DFT results

Compound; Symmetry; System; measured; Functional; Remark; Calculated direct band gap [eV]
cubic RhAsSe; P213; -; -; WC; -; 1.287
orthorhombic calcium thallium telluride CaTl2Te4; Cccm; -; -; HSE06; -; 0.638
CaZrRhAl; F-43m; -; -; vdW-DF-cx; -; 1.118
monoclinic magnesium zinc oxide Mg3ZnO4; C2/m; -1.5% biaxial strain in the (100) plane; -; HSE06; -; 5.769
BaZrN2; P4/nmm; at 4 GPa; BaZrN2 (P4/nmm) at ambient pressure: smallest direct gap = 1.99 eV (298 K, diffuse reflectance); DD-PBE0; -; 2.000
zinc-blende MgTe; -; +1% uniaxial strain along [110]; unstrained MgTe (F-43m): band gap = 3.5 eV (quoted in the Experimental column of Table 1); HSE06; -; 3.215
monoclinic Al3BN2P2; Cm; on the lattice of Al3BN2As2; -; optB88-vdW; -; 0.587
rhombohedral tin silicide SnSi13; R3m; on the lattice of GeSi13; -; GFN1-xTB (tight binding); doubtful: the gap is so narrow that the bands may be crossed or inverted; 0.746